First-principles data

[HSE06@PBE] SbBr3 in C2/m: calculated band gap E_g = 2.90 eV
[rVV10] anatase-type tin dioxide: calculated band gap E_g = 1.01 eV [measured: SnO2 (P42/mnm): band gap 3.5 eV (approximate)]
[DFT-PBE] TiSi in Cmmm, -1% uniaxial strain along [010]: calculated band gap E_g = 0.00 eV [measured: unstrained TiSi (Pnma): band gap 0 eV (metallic, no gap)]
[WC] molybdenum diselenide (MoSe₂), freestanding sheet: calculated band gap E_g = 1.59 eV
[DFT-r2SCAN] β-Ge3N4 in P63/m: calculated band gap E_g = 2.68 eV
[DFT-HSE06] Sc₂O₂Se in I4/mmm: calculated band gap E_g = 2.02 eV
[RPBE] ordered PtNiSi₀.₅Ge₁.₅ in Pm, -0.5% [001] uniaxial strain: calculated band gap E_g = 0.00 eV
[DFT-HSE06] AgYS₂ in R-3m, at the lattice parameters of KYS₂: calculated band gap E_g = 2.49 eV
[DFT-PBEsol] strontium magnesium fluoride (SrMgF₄) in P4/nmm: calculated band gap E_g = 5.92 eV
[HSE06@PBE] pyrite-type zinc disulfide: calculated band gap E_g = 2.47 eV [measured: band gap 2.7 eV]
[DFT-PBEsol] α-copper indium diselenide, under an applied pressure of 4 GPa: calculated band gap E_g = 0.00 eV [measured: CuInSe2 (chalcopyrite, I-42d) at ambient pressure: band gap 1.04 eV (300 K)]
[DFT-r2SCAN] Pt₄AlTlP₃I₃ in P3m1, -4.5% [0001] uniaxial strain: calculated band gap E_g = 0.00 eV
[DFT-r2SCAN] Mn₃Ga in Pm-3n, -0.5% [111] uniaxial strain: calculated band gap E_g = 0.00 eV [measured: unstrained Mn3Ga (tetragonal DO22, I4/mmm): band gap 0 eV (a metal, no gap)]
[DFT (LDA)] Mg4SeTe3 in P3m1, +1% biaxial strain in the (0001) plane, other dimensions held: calculated band gap E_g = 1.62 eV
[DFT-PBE] GaAlO₃ in I4/mcm: calculated band gap E_g = 0.58 eV [measured: GaAlO3 (alloy, R-3c): band gap 6.45 eV (film, XPS energy-loss onset)]
[LDA (VWN)+U] cobalt chloride (CoCl₂), freestanding sheet: calculated band gap E_g = 2.41 eV
[GW (G0W0@LDA)] cubic perovskite CsHgF₃, (001)-plane biaxial strain: +2.4%: calculated band gap E_g = 2.48 eV
[DFT-PBE] ordered PbTi₀.₅Hf₀.₅O₃ in Amm2, under an applied pressure of 6 GPa: calculated band gap E_g = 2.30 eV
[DFT (LDA)] ordered KAgSe₀.₅Te₀.₅ in P4mm, +1.6% [001] uniaxial strain: calculated band gap E_g = 0.33 eV
[PBEsol0] BaLaBiCl₈ in C2: calculated band gap E_g = 5.05 eV
[rev-vdW-DF2] silicon diselenide (SiSe₂) in P-3m1 (remark: doubtful): calculated band gap E_g = 0.32 eV [measured: SiSe2 (phase not stated): band gap 2.4 eV]
[r²SCAN+rVV10] chromium nitride (CrN) in P-6m2, at the lattice parameters of WN: calculated band gap E_g = 0.00 eV
[revPBE+D3(BJ)] ordered Mg₀.₂Zn₀.₈O in R3m: calculated band gap E_g = 1.03 eV [measured: Mg0.2Zn0.8O (wurtzite, P63mc): band gap 3.58 eV (film, 300 K, UV-Vis transmittance and reflectance)]
[revTPSS] KInS₂ in R-3m: calculated band gap E_g = 2.17 eV
[DFT-HSE06] HfS2 in P-3m1, on the lattice of HfSe2: calculated band gap E_g = 2.13 eV [measured: unstrained HfS2 (P-3m1): band gap 1.96 eV (indirect)]
[HSE06@PBE] BiTaO4 in I41/a: calculated band gap E_g = 4.66 eV [measured: BiTaO4 (phase not stated): band gap 2.7 eV]
[DFT-HSE06] HfSiC₂ in P3m1: calculated band gap E_g = 1.93 eV
[DFT-PBE] KScPb₂O₆ in Amm2: calculated band gap E_g = 0.00 eV
[GW (G0W0@PBE)] tetragonal bismuth oxyiodide: calculated band gap E_g = 2.46 eV [measured: band gap 1.8 eV]
[DFT-PBE] ordered Sn₀.₁₂₅Si₀.₈₇₅ in Pmm2: calculated band gap E_g = 0.31 eV
[revPBE] VNbS4 in Cmmm: calculated band gap E_g = 0.00 eV
[B3LYP] Si in Ia-3: calculated band gap E_g = 0.00 eV [measured: band gap 0.03 eV (BC8, direct)]